Computed values

Task: estimate the PET-MAD-S 1.6 (machine-learned potential) result for rhombohedral KBiO₂ (R-3m, rhombohedral) (remark: without LO-TO splitting).
Answer: maximum zone-center phonon frequency (no LO-TO splitting) 408 cm⁻¹

Q: What does r²SCAN give for hexagonal AgCo (P-6m2, hexagonal) (remark: without LO-TO splitting)?
A: The maximum zone-center phonon frequency (no LO-TO splitting) is 213 cm⁻¹.

Q: What does LDA give for HP3-SiS₂ (+0.75% (001) biaxial strain) (remark: without LO-TO splitting)?
A: The maximum zone-center phonon frequency (no LO-TO splitting) is 545 cm⁻¹.
Experimentally, unstrained SiS2 (bulk chain structure of edge-sharing tetrahedra, Ibam) has a highest zone-centre phonon of 630 cm⁻¹ (Raman).

Task: estimate the GGA-PBE result for tetragonal WGe₂ (I4/mmm, tetragonal) (-0.5% (100) biaxial strain) (remark: without LO-TO splitting).
Answer: maximum zone-center phonon frequency (no LO-TO splitting) 263 cm⁻¹

Task: estimate the GFN1-xTB (tight binding) result for BeTe (F-43m) (remark: without LO-TO splitting).
Answer: maximum zone-center phonon frequency (no LO-TO splitting) 629 cm⁻¹
When BeTe (F-43m) is measured, the highest zone-centre phonon is 461 cm⁻¹ (film, Raman scattering).

Task: estimate the r²SCAN result for hexagonal ScInO₃ (P6₃/mmc, hexagonal) (remark: without LO-TO splitting).
Answer: maximum zone-center phonon frequency (no LO-TO splitting) 652 cm⁻¹

Q: What does r²SCAN give for trigonal K₂PtC₂ (P-3m1, trigonal) (+4.5% (11-20) biaxial strain) (remark: without LO-TO splitting)?
A: The maximum zone-center phonon frequency (no LO-TO splitting) is 1728 cm⁻¹.
As measured, unstrained K2PtC2 (P-3m1) has a highest zone-centre phonon of 1840 cm⁻¹ (powder, Raman).

Q: What does PET-OMat-S (machine-learned potential) give for hexagonal K₂CdZnAs₂ (P-6m2, hexagonal) (remark: without LO-TO splitting)?
A: The maximum zone-center phonon frequency (no LO-TO splitting) is 216 cm⁻¹.

Q: What does PET-OMAD-S (machine-learned potential) give for KMgBi (P4/nmm) (remark: without LO-TO splitting)?
A: The maximum zone-center phonon frequency (no LO-TO splitting) is 240 cm⁻¹.

Task: estimate the GGA-PBE result for Al2PSb (R3m) (remark: without LO-TO splitting).
Answer: maximum zone-center phonon frequency (no LO-TO splitting) 404 cm⁻¹

Task: estimate the LDA result for a 2D slab of ordered MoS₀.₅Se₁.₅ (remark: without LO-TO splitting).
Answer: maximum zone-center phonon frequency (no LO-TO splitting) 421 cm⁻¹

Q: What does GGA-PBEsol give for CeIr5 (P6/mmm) (remark: without LO-TO splitting)?
A: The maximum zone-center phonon frequency (no LO-TO splitting) is 226 cm⁻¹.

Q: What does GGA-PBE give for L10 PtZn (P4/mmm, tetragonal) (at p = 3 GPa) (remark: without LO-TO splitting)?
A: The maximum zone-center phonon frequency (no LO-TO splitting) is 199 cm⁻¹.

Q: What does MS2 give for cubic PbSe (Fm-3m, cubic) (constrained to the PbS lattice) (remark: without LO-TO splitting)?
A: The maximum zone-center phonon frequency (no LO-TO splitting) is 95 cm⁻¹.
As measured, unstrained PbSe (Fm-3m) has a zone-centre TO phonon of 5.4 meV (far-infrared reflection).

Task: estimate the TPSS result for delta-HfN (remark: without LO-TO splitting).
Answer: maximum zone-center phonon frequency (no LO-TO splitting) 508 cm⁻¹

Q: What does MEAM (force field) give for Fe3Al (Fm-3m) (at 5 GPa) (remark: without LO-TO splitting)?
A: The maximum zone-center phonon frequency (no LO-TO splitting) is 354 cm⁻¹.

Q: What does SevenNet-0 (machine-learned potential) give for orthorhombic ordered Sn₀.₅Ge₀.₅O₂ (Cmmm, orthorhombic) (shear strain of +1.5% between the [010] and [001] directions) (remark: without LO-TO splitting)?
A: The maximum zone-center phonon frequency (no LO-TO splitting) is 757 cm⁻¹.

Task: estimate the GGA-PBEsol result for B2 TiNi (remark: without LO-TO splitting).
Answer: maximum zone-center phonon frequency (no LO-TO splitting) 214 cm⁻¹

Q: What does PET-MAD-S 1.6 (machine-learned potential) give for InAlNSb (P3m1) (remark: without LO-TO splitting)?
A: The maximum zone-center phonon frequency (no LO-TO splitting) is 678 cm⁻¹.

Q: What does MACE-MPA-0 (machine-learned potential) give for a sheet of PtS2 (on the lattice of PtSe2) (remark: without LO-TO splitting)?
A: The maximum zone-center phonon frequency (no LO-TO splitting) is 309 cm⁻¹.

Task: estimate the GGA-PBE result for tetragonal ordered Sc₀.₅In₀.₅N (P4/mmm, tetragonal) (uniaxially strained by +3.6% along [110], zero transverse strain) (remark: without LO-TO splitting).
Answer: maximum zone-center phonon frequency (no LO-TO splitting) 486 cm⁻¹

Task: estimate the r²SCAN result for tetragonal ordered SnS₀.₅Se₀.₅ (P4/mmm, tetragonal) (uniaxial [100] strain of -0.8%) (remark: without LO-TO splitting).
Answer: maximum zone-center phonon frequency (no LO-TO splitting) 94 cm⁻¹

Q: What does bond-order (force field) give for trigonal ordered CdSe₀.₅Te₀.₅ (P3m1, trigonal) (remark: without LO-TO splitting)?
A: The maximum zone-center phonon frequency (no LO-TO splitting) is 215 cm⁻¹.

Q: What does GGA-PBEsol give for tetragonal Al₃As₂Sb (I-4m2, tetragonal) (remark: without LO-TO splitting)?
A: The maximum zone-center phonon frequency (no LO-TO splitting) is 365 cm⁻¹.

Q: What does PET-OMat-S (machine-learned potential) give for In2GaAsSb2 (Imm2) (remark: without LO-TO splitting)?
A: The maximum zone-center phonon frequency (no LO-TO splitting) is 206 cm⁻¹.

Task: estimate the MACE-MPA-0+D3(BJ) (machine-learned potential) result for BaSrBi4O12 (P2/m) (remark: without LO-TO splitting).
Answer: maximum zone-center phonon frequency (no LO-TO splitting) 589 cm⁻¹

Q: What does PET-OMat-S (machine-learned potential) give for Pb4Zn4S7Se (Cm) (remark: without LO-TO splitting)?
A: The maximum zone-center phonon frequency (no LO-TO splitting) is 323 cm⁻¹.

Task: estimate the r²SCAN+rVV10 result for 1T-TaSe₂ (-1.5% (0001) biaxial strain) (remark: without LO-TO splitting).
Answer: maximum zone-center phonon frequency (no LO-TO splitting) 274 cm⁻¹

Q: What does PET-OMat-S (machine-learned potential) give for rhombohedral KLaO₂ (R-3m, rhombohedral) (constrained to the KGdO₂ lattice) (remark: without LO-TO splitting)?
A: The maximum zone-center phonon frequency (no LO-TO splitting) is 451 cm⁻¹.

Task: estimate the PET-OMat-S (machine-learned potential) result for tetragonal SnZn₂PAs (P4mm, tetragonal) (remark: without LO-TO splitting).
Answer: maximum zone-center phonon frequency (no LO-TO splitting) 217 cm⁻¹

Task: estimate the GFN1-xTB (tight binding) result for hexagonal WZrS₄ (P-6m2, hexagonal) (remark: doubtful: it relaxed to a cell whose proportions differ from the given one's by over 8%; without LO-TO splitting).
Answer: maximum zone-center phonon frequency (no LO-TO splitting) 391 cm⁻¹

Task: estimate the SevenNet-0 (machine-learned potential) result for monoclinic Sc₂Ga₂SiO₈ (C2/m, monoclinic) (remark: without LO-TO splitting).
Answer: maximum zone-center phonon frequency (no LO-TO splitting) 856 cm⁻¹